DFT results

Task: estimate the OFR2 result for HfTi2O in Cmmm.
Answer: volume 14.3 Å3/atom

Task: estimate the PET-MAD-S 1.6 (machine-learned potential) result for Ba4Se3Te in Pmmm, no. 47.
Answer: bulk modulus K 37 GPa

Q: What does HSE06 give for Bi2FeBa3O9 in P-3m1, no. 164 ([11-20], [1-100] shear strain component = +2.25%)?
A: The magnetization M is 0.31 μB/atom.

Q: What does PET-OMat-S (machine-learned potential) give for Al2Co7 in P-3m1, no. 164?
A: The Voigt–Reuss–Hill shear modulus is 61.56 GPa, the VRH-averaged elastic modulus E is 165.6 GPa, the elastic stiffness constant C11 is 313.4 GPa, the elastic stiffness constant C12 is 132.2 GPa, the elastic stiffness constant C13 is 91.53 GPa and the elastic stiffness constant C33 is 345.9 GPa.

Task: estimate the r2SCAN result for Mo3WNb4 in P4/mmm, no. 123.
Answer: DOS near EF (about ±0.2 eV) 0.619 states/eV per atom

Task: estimate the MACE-MPA-0 (machine-learned potential) result for La3FeBi in R3m (+2% biaxial strain in the (0001) plane) (remark: without LO-TO splitting).
Answer: maximum zone-center phonon frequency (no LO-TO splitting) 97 1/cm

Task: estimate the HSE06 result for In4As3P in Cm.
Answer: calculated energy gap 0.63 eV

Q: What does PET-OMat-S (machine-learned potential) give for Ga2AlPSb2 in P3m1 (+2% biaxial strain in the (10-10) plane) (remark: without LO-TO splitting)?
A: The maximum zone-center phonon frequency (no LO-TO splitting) is 318 1/cm.

Task: estimate the PBEsol+DMFT result for Mg2CoPtCu4 in I4/mmm (remark: not the ground state).
Answer: calculated energy gap 0.00 eV

Task: estimate the PBEsol result for Na2K4AsP in P-6m2, no. 187 (remark: without LO-TO splitting).
Answer: maximum zone-center phonon frequency (no LO-TO splitting) 171 1/cm

Q: What does HSE06 give for Ag5AlF8 in C2/m?
A: The calculated smallest valence-to-conduction band gap at the same k-point is 2.406 eV.

Q: What does PBEsol give for B6P2AsSb3 in P3m1, no. 156?
A: The formation enthalpy is 0.16 eV/atom.

Q: What does PBEsol give for Zn2Ca2O2SeTe in P3m1, no. 156?
A: The directionally averaged hole effective mass (harmonic mean) is 0.292 m_0, the Voigt–Reuss–Hill shear modulus is 28.87 GPa, the VRH-averaged elastic modulus E is 74.75 GPa, the elastic stiffness constant C11 is 114.7 GPa and the elastic stiffness constant C12 is 50.19 GPa.

Q: What does r²SCAN+SOC give for Bi3SnIn2Au4Sb2 in I-42m, no. 121?
A: The formation enthalpy is 0.00 eV/atom.

Q: What does optPBE-vdW give for α-zirconium in P6_3/mmc, no. 194?
A: The volume is 23.5 Å3/atom.
In the lab, it shows a volume of 23.28 Å³/atom (diffraction).

Q: What does r²SCAN+SOC give for BiCsN in C2/m, no. 12 (-1% (010) biaxial strain)?
A: The volume is 37.2 Å3/atom.

Task: estimate the LDA result for Al2CO (aluminum monoxycarbide) in P-4m2, no. 115 (-1% (001) biaxial strain).
Answer: volume 10.8 Å3/atom

Q: What does PET-OMat-S (machine-learned potential) give for NiAuP in P4/nmm, no. 129?
A: The formation enthalpy is -0.09 eV/atom.

Task: estimate the B1WC result for HgSnS2 in C2, no. 5.
Answer: calculated energy gap 0.72 eV

Q: What does r²SCAN+SOC give for RhW in Pmma, no. 51?
A: The DOS near EF (about ±0.2 eV) is 0.719 states/eV per atom and the mean magnitude of the group velocity on the Fermi surface is 4.948 10⁵ m/s.

Task: estimate the PBEsol result for RuYNaH6 in F-43m, no. 216 (remark: without LO-TO splitting).
Answer: maximum zone-center phonon frequency (no LO-TO splitting) 1850 1/cm

Q: What does HSE06 give for SnSr4GeO8 in C2/m, no. 12?
A: The calculated energy gap is 4.55 eV.

Task: estimate the DD-RSH-CAM result for CaIn2O4 (calcium indate) in Fd-3m, no. 227 (-1.2% (001) biaxial strain).
Answer: calculated energy gap 5.00 eV
Experiment gives unstrained CaIn2O4 (orthorhombic, Pnma) a band gap of 3.88 eV (powder, diffuse reflectance).

Task: estimate the PET-OMat-S (machine-learned potential) result for Al3AsSb2 in Imm2, no. 44 (external pressure of 4.5 GPa).
Answer: volume 25.9 Å3/atom